With HSE, we obtain for Ag2CdGeSSe3 (space group Cm) a lattice constant a of 8.190 Å, a lattice constant b of 8.290 Å, a lattice constant c of 7.293 Å, a density of 5.400 g/cm³ and a mean distance to the nearest neighbour of 2.410 Å.

Calculations on MoSiC2 (space group P-4m2) (P = 5 GPa) with r²SCAN yield a lattice constant a of 3.104 Å, a lattice constant c of 4.772 Å, a density of 5.348 g/cm³, a mean distance to the nearest neighbour of 1.924 Å, a shortest distance from C to its first shell of neighbours of 1.889 Å and a longest distance from C to its first shell of neighbours of 2.030 Å.

With r²SCAN, we obtain for HfZrTi2Nb4Ge4 (space group Amm2) a lattice constant a of 5.389 Å, a lattice constant b of 5.400 Å, a lattice constant c of 14.62 Å, a density of 8.024 g/cm³, a mean distance to the nearest neighbour of 2.700 Å and a shortest distance from Zr to its first shell of neighbours of 2.689 Å.

Calculations on Hf2VS6 (space group R-3) (biaxially strained by +3% in the (0001) plane) with rev-vdW-DF2 yield a lattice constant a of 6.245 Å, a lattice constant c of 16.89 Å, a density of 5.242 g/cm³, a mean distance to the nearest neighbour of 2.457 Å, a shortest distance from V to its first shell of neighbours of 2.431 Å and a longest distance from V to its first shell of neighbours of 2.431 Å.

Calculations on Pr2Fe3CoSi4 (space group P4mm) with GGA-PBE yield a lattice constant a of 4.069 Å and a lattice constant c of 9.548 Å.

With GGA-PBEsol, we obtain for MoPt4Ni3 (space group I4/mmm) (at 6 GPa) a lattice constant a of 3.786 Å, a lattice constant c of 14.58 Å, a density of 16.73 g/cm³ and a mean distance to the nearest neighbour of 2.604 Å.

With r²SCAN, we obtain for Sc8Fe3RuPd4 (space group I4/mmm) (at 9 GPa) a lattice constant a of 6.300 Å, a lattice constant c of 12.53 Å, a density of 7.038 g/cm³, a mean distance to the nearest neighbour of 2.684 Å, a shortest distance from Sc to its first shell of neighbours of 2.648 Å and a longest distance from Sc to its first shell of neighbours of 3.334 Å.

With HSE, we obtain for KBiTi2O6 (space group R3) a lattice constant a of 5.538 Å, a lattice constant c of 13.92 Å, a density of 5.927 g/cm³ and a mean distance to the nearest neighbour of 1.978 Å. In experiments on K0.5Bi0.5TiO3 (alloy, tetragonal, P4mm), the density is 5.77 g/cm³ (ceramic, 298 K, X-ray density, powder XRD Rietveld).

Calculations on HgIn4As4Se (space group R3m) with r²SCAN yield a lattice constant a of 4.328 Å, a lattice constant c of 53.16 Å, a density of 5.999 g/cm³ and a mean distance to the nearest neighbour of 2.624 Å.

With GGA-PBEsol, we obtain for Cs2NaSmCl6 (space group Fm-3m) (at 6 GPa) a lattice constant a of 10.12 Å, a density of 4.177 g/cm³, a mean distance to the nearest neighbour of 2.717 Å, a shortest distance from Cl to its first shell of neighbours of 2.492 Å, a longest distance from Cl to its first shell of neighbours of 2.569 Å and a change in volume of -16.49 %. Experiment gives Cs2NaSmCl6 (cubic elpasolite, Fm-3m) at ambient pressure a = 10.834 Å (300 K).

Calculations on TaNb2Cr4Mo (space group Pmmm) with r²SCAN yield a lattice constant a of 4.275 Å, a lattice constant b of 4.373 Å, a lattice constant c of 6.169 Å, a density of 9.656 g/cm³ and a mean distance to the nearest neighbour of 2.627 Å.

Calculations on NiPt (space group Pmma) (P = 9 GPa) with GGA-PBEsol yield a lattice constant a of 4.257 Å, a lattice constant b of 2.652 Å, a lattice constant c of 4.402 Å, a density of 16.96 g/cm³ and a mean distance to the nearest neighbour of 2.537 Å.

With HSE06+D3, we obtain for C8H6N2O2S4 (space group P-1) a lattice constant a of 4.820 Å, a lattice constant b of 5.542 Å, a lattice constant c of 10.79 Å, a density of 1.719 g/cm³, a mean distance to the nearest neighbour of 1.292 Å and a shortest distance from S to its first shell of neighbours of 1.629 Å. In experiments on it, a = 4.733, b = 5.627, c = 10.879 Å (single crystal, 298 K, single-crystal X-ray diffraction, on the paper's own axes).

With r²SCAN, we obtain for ScZnGaO4 (space group R3m) (+1.2% biaxial strain in the (0001) plane) a lattice constant a of 3.321 Å, a lattice constant c of 25.28 Å, a density of 5.035 g/cm³, a mean distance to the nearest neighbour of 1.973 Å, a shortest distance from Sc to its first shell of neighbours of 2.151 Å and a longest distance from Sc to its first shell of neighbours of 2.162 Å.

With HSE, we obtain for Ga4Al3P2As5 (space group Imm2) (at 4 GPa) a lattice constant a of 3.910 Å, a lattice constant b of 3.910 Å, a lattice constant c of 38.68 Å, a density of 4.474 g/cm³, a mean distance to the nearest neighbour of 2.385 Å and a shortest distance from P to its first shell of neighbours of 2.352 Å.

Calculations on AgPtCu2 (space group P2/c) (biaxially strained by -1% in the (001) plane) with r²SCAN yield a lattice constant a of 4.487 Å, a lattice constant b of 5.520 Å, a lattice constant c of 4.805 Å, a density of 12.77 g/cm³, a mean distance to the nearest neighbour of 2.619 Å and a shortest distance from Pt to its first shell of neighbours of 2.605 Å.

With HSE, we obtain for Ta4Co5P5 (space group I-4) (P = 4 GPa) a lattice constant a of 8.536 Å, a lattice constant c of 5.448 Å, a density of 9.815 g/cm³, a mean distance to the nearest neighbour of 2.321 Å and a mean distance from the Co site to its first shell of neighbours of 2.340 Å.

With r²SCAN, we obtain for Sr2Au4AgSn3 (space group P-4m2) (biaxially strained by +1% in the (001) plane) a lattice constant a of 4.778 Å, a lattice constant c of 10.87 Å, a density of 9.555 g/cm³, a mean distance to the nearest neighbour of 2.885 Å, a shortest distance from Ag to its first shell of neighbours of 2.755 Å and a longest distance from Ag to its first shell of neighbours of 2.755 Å.

With GGA-PBEsol, we obtain for Au2InBi2 (space group P21/m) (biaxially strained by -0.8% in the (100) plane) a lattice constant a of 5.858 Å, a lattice constant b of 4.479 Å, a lattice constant c of 9.725 Å, a density of 12.06 g/cm³, a mean distance to the nearest neighbour of 2.812 Å and a shortest distance from Au to its first shell of neighbours of 2.762 Å.

Calculations on Ag2CdSiTe4 (space group I-42m) with r²SCAN yield a lattice constant a of 6.308 Å, a lattice constant c of 12.68 Å, a density of 5.705 g/cm³ and a mean distance to the nearest neighbour of 2.642 Å.

Calculations on Ta3W2Mo (space group Cmmm) (biaxially strained by -0.5% in the (100) plane) with r²SCAN yield a lattice constant a of 4.603 Å, a lattice constant b of 13.60 Å, a lattice constant c of 6.413 Å, a density of 16.65 g/cm³, a mean distance to the nearest neighbour of 2.773 Å and a shortest distance from W to its first shell of neighbours of 2.775 Å.

With HSE06+D3, we obtain for silane (space group C2/c) (remark: doubtful: two programs disagree under rev-vdW-DF2) a lattice constant a of 8.496 Å, a lattice constant b of 4.415 Å and a lattice constant c of 8.215 Å.

Calculations on SnGe5Se12 (space group C2) (-1% [100] uniaxial strain) with r²SCAN yield a lattice constant a of 12.32 Å, a lattice constant b of 7.482 Å, a lattice constant c of 13.60 Å, a density of 4.239 g/cm³, a mean distance to the nearest neighbour of 2.377 Å and a shortest distance from Sn to its first shell of neighbours of 2.553 Å.

Calculations on YBiO2Se (space group Cmcm) (biaxially strained by -1.2% in the (100) plane) with HSE yield a lattice constant a of 5.476 Å, a lattice constant b of 11.93 Å, a lattice constant c of 5.370 Å, a density of 7.741 g/cm³, a mean distance to the nearest neighbour of 2.445 Å and a shortest distance from O to its first shell of neighbours of 2.249 Å.